Computed values

formula  space group  expt.  functional  remark  formation enthalpy [eV per atom]
Y₂Sc₂AlN₅  R3m, no. 160  -  DFT-PBEsol  -  -1.71
Li₂HfBr₆  P3̄1m, no. 162  -  rVV10  -  -1.76
LiHgBiF₆  P3, no. 143  -  vdW-DF3-opt1  -  -2.31
Ga₂Al₃P₂Bi₃  R3m, no. 160  -  DFT-HSE06  -  -0.16
Cd₃Hg₂Se₄Te  Cm, no. 8  -  DFT-r2SCAN  -  -0.52
LaRu₂Sb₂  I4/mmm, no. 139  -  revTPSS  -  -0.54
RhNi₃Al₄  Im3̄m, no. 229  -  DFT (LDA)  -  -0.76
BeHgGe₂As₄  I4̄2m, no. 121  -  PET-MAD-S 1.6 (machine-learned potential)  -  -0.09
rhombohedral barium bismuthate  -  -  SCAN  doubtful: it includes the strain energy of another functional's geometry  -1.98
YIn2Ga2  I4/mmm  -  DFT-PBEsol  -  -0.13
CuAu2In  P4/mmm  -  MS0  -  -0.14
PdAu₃  Pmm2, no. 25  PdAu3 (alloy, Fm-3m): formation enthalpy = -32 kJ/mol (298 K, direct reaction calorimetry)  DFT-PBEsol  -  -0.05
GaAl₆P₆As  R3m, no. 160  -  DFT-r2SCAN  -  -0.70
Hf₃STe₃Se₂  P1, no. 1  -  BEEF-vdW  -  -1.11
V₃Cr₇W₂  Immm, no. 71  -  BEEF-vdW  -  -0.04
Ti2CAs  R3m  -  DFT-PBEsol  -  -0.94
MgScCuZn  F4̄3m, no. 216  -  DFT-r2SCAN  -  -0.27
Ti₂Co  I4/mmm, no. 139  -  DFT-r2SCAN  -  -0.28
Pd₂PtTeS₅  Cm, no. 8  -  r2SCAN+D3(BJ)  -  -0.39
LaYAgCu  P4mm, no. 99  -  DFT (LDA)  doubtful: it includes the strain energy of another functional's geometry  -0.19
AgCo₂Al₃  P4/mmm, no. 123  -  DFT-r2SCAN  -  -0.36
MgIn2SiO6  R-3  -  SCAN+rVV10  -  -2.42
TiNbWN3  P-6  -  AM05  doubtful: it includes the strain energy of another functional's geometry  -1.18
Ca₂BiI  R3̄m, no. 166  -  DFT-HSE06  -  -1.32
Sc₃NiAl₅  P6̄2m, no. 189  -  DFT-r2SCAN  -  -0.60
CsAuH₃  I4/mmm, no. 139  -  r2SCAN+D3(BJ)  -  -0.26
AuIn₂Sn₂Sb  R3̄m, no. 166  -  rMS-RPBEl  -  -0.05
Ta₄Zr₂C₃  P31m, no. 157  -  SevenNet-l3i5 (machine-learned potential)  -  -0.61
WCoP  P6̄2m, no. 189  -  DFT-HSE06  doubtful: it includes the strain energy of another functional's geometry  -0.29
Ti3SeS5  R3  -  r2SCAN+D3(BJ)  -  -1.54
Hf2AlC  R-3m  -  DFT-HSE06  -  -0.75
CuSnAs  P6₃mc, no. 186  -  DFT-r2SCAN  -  0.08